DFT-HSE06 run on Ga2AlP3 (No. 156) finished: calculated energy gap = 2.27 eV
rev-vdW-DF2 run on boron nitride (BN) (No. 187) finished: calculated energy gap = 4.29 eV [measured: optical gap = 6.04 eV (deep-UV cryogenic micro-photoluminescence of the exciton)]
DFT-HSE06 run on TaNb3Ru4Sb4 (No. 215) finished: calculated energy gap = 1.02 eV
DFT-PBEsol run on KZnAs (No. 194) finished: calculated energy gap = 0.39 eV
PW91 run on cristobalite-type boron phosphate finished: calculated energy gap = 7.49 eV
GW (G₀W₀@PBE) run on tetragonal platinum monosulfide, -1% isotropic strain within the (001) plane finished: calculated energy gap = 1.17 eV [measured: PtS (tetragonal, B17, P42/mmc): band gap = 0.64 eV (polycrystal, thermal gap, p-type)]
GW (G₀W₀@PBE) run on half-Heusler TaFeSb (No. 216) finished: calculated energy gap = 0.58 eV [measured: band gap = 0.53 eV (room-temperature FTIR reflectance)]
HSE06@PBE run on antifluorite potassium telluride finished: calculated energy gap = 2.93 eV
DFT-r2SCAN run on Ti2AlC MAX phase, -1% isotropic strain within the (0001) plane finished: calculated energy gap = 0.00 eV [measured: unstrained Ti2AlC (MAX phase, P63/mmc): band gap = 0 eV (a metal, no gap)]
DFT (LDA) run on NaNCO (No. 160), under biaxial strain of +1.5% in the (0001) plane, other dimensions fixed finished: calculated energy gap = 4.27 eV
DFT-HSE06 run on zinc-blende beryllium telluride, uniaxially strained by -0.5% along [111] finished: calculated energy gap = 2.57 eV [measured: unstrained BeTe (F-43m): band gap = 2.8 eV (indirect)]
DFT (LDA) run on B19 MoPt, +1.5% isotropic strain within the (010) plane finished: calculated energy gap = 0.00 eV